Computed values

Within r²SCAN, NiCu4Zn(1 1 3) (#51) (remark: on (113), with the saddle 0.42 eV below the gas) is found to have a dissociative adsorption barrier of gas-phase H2 (r2SCAN) of 0 eV.
BaPbTe2(1 0 1) (#141) was studied in r²SCAN+rVV10, where its specific surface energy equals 0.5 J/m2.
Be3GePN5(1 0 -3) (#5) was studied in r²SCAN, where its ionization potential (IP) equals 6.0 eV.
Zn2SeS (#115) was studied in r²SCAN+rVV10, where its Wulff shape elongation equals 1, its particle flatness (Wulff model) equals 1.01, its percentage area of the main crystallographic form in the equilibrium habit equals 67 %, its mean surface energy of the equilibrium morphology equals 0.61 J/m2, its E_form (5 nm NP) equals -0.786 eV per atom and its particle sphericity from the Wulff construction equals 0.91.
Zr2SiAs3(0 0 1) (#115) (slab: large) was studied in RPBE, where its H adsorption energy (RPBE) equals -0.28 eV, its RPBE-calculated adsorption energy E_ads for OH equals 0.29 eV and its E_ads(H) − E_ads(OH) (RPBE) equals -0.56 eV.
Within r²SCAN, beta-ZnMoO4 is found to have a volume per atom of 11 Å3/atom. Experimentally, ZnMoO4 (P-1) has a volume of 14.27 Å³/atom (diffraction).
LiYO2 (R-3m) was studied in r²SCAN, where its shear modulus equals 38 GPa and its Young's modulus equals 100 GPa.
Ti4V2Ga2Ge4C3 (#36) was studied in r²SCAN, where its net spin moment equals 0.0 μB per atom.
Within r²SCAN+rVV10, Au3TaTe4 (P-43m) is found to have a shear modulus of 18 GPa and a Young's modulus of 45 GPa.
Within r²SCAN, with faces that a learned potential relaxed and DFT didn't, CaNiSi (P4/nmm) is found to have an E_f (5 nm NP, from slabs relaxed by MLIP, not DFT) of -0.429 eV per atom.
Within G0W0 with spin-orbit coupling, Na2Ba3HgPo2Te2 (#166) is found to have a theoretical band gap of 1.9 eV.
Within r²SCAN+rVV10, GeOsS (#19) is found to have a bulk modulus B0 of 173 GPa.